DFT results

1. Sb2SeTe2 (R3m), +0.8% biaxial strain in the (0001) plane: PBE+D3(BJ) mean atomic volume 30 Å³ per atom [lab value: unstrained Sb2SeTe2 (R-3m): volume = 30.32 Å³/atom (302 K, diffraction)]
2. Ti3Cu (Pm-3n): r²SCAN mean atomic volume 15 Å³ per atom [lab value: Ti3Cu (P4/mmm): volume = 15.53 Å³/atom (diffraction)]
3. HfZr2TiO8 (I-4), -2% uniaxial strain along [110]: GGA-PBEsol mean atomic volume 11 Å³ per atom
4. ReSTe (R3m): optB88-vdW mean atomic volume 22 Å³ per atom [lab value: ReSTe (F-43m): volume = 21.11 Å³/atom (296 K, diffraction)]